Calculated properties

We ran HSE12s on a film, in (100) orientation, of Ca2CuFeO3S (approximately 8 Å thick, with Co on the outermost Fe sites) and found that its maximum site-projected spin moment is 4.113 μB. We ran GGA-PBEsol on Mg3CoF8 in C2/m, #12 and found that its maximum site-projected spin moment is 2.558 μB. We ran GGA-PBEsol on LiFeC2O6 in R-3, #148 (remark: not the ground state) and found that its maximum site-projected spin moment is 3.947 μB. When the (11-20) facet of AgMnSe2 in P-3m1, #164 (7.5 Å thick) is calculated with HSE12, the maximum site-projected spin moment is 4.405 μB. We ran HISS on NaNiO2 (sodium nickel oxide) in P2_1/c, #14 and found that its maximum site-projected spin moment is 0.917 μB. When NaNiO2 (monoclinic Jahn-Teller distorted layered structure, C2/m) is measured, the ordered moment is 1 μB (powder, for Ni, neutron diffraction). When FeTa2O6 (iron(II) tantalate) in C2/m, #12 is calculated with r2SCAN+rVV10, the maximum site-projected spin moment is 3.494 μB. Measurements on FeTa2O6 (P42/mnm) find an ordered moment of 4.08 μB (for Fe). When P substituting for O (site 2 of 3) in Cs3HSe2O8 in C2/m (12.5% P) is calculated with GGA-PBEsol (remark: doubtful: two programs disagree under PBEsol), the maximum site-projected spin moment is 0.140 μB. When the (100) facet of ZnVO3 in Pnma, #62 (7.7 Å thick) is calculated with HSE, the maximum site-projected spin moment is 0.996 μB. When Mg2CuF8 in C2/m, #12 is calculated with HSE, the maximum site-projected spin moment is 0.562 μB and the median energy of optical excitations is 3.273 eV. We ran r²SCAN on CaMgCo3O8 in Cm, #8 and found that its maximum site-projected spin moment is 0.736 μB and its formation energy referenced to the C2/m phases of Ca2Co3O8 and Mg2Co3O8 is 21.96 meV/atom. When a film, in (11-20) orientation, of NiF3 (nickel trifluoride) (≈10-Å-thick layer) is calculated with HSE03, the maximum site-projected spin moment is 0.946 μB. We ran r²SCAN on the (010) surface of TiVO4 in Imm2 (3.8 Å film) (remark: doubtful) and found that its maximum site-projected spin moment is 0.752 μB.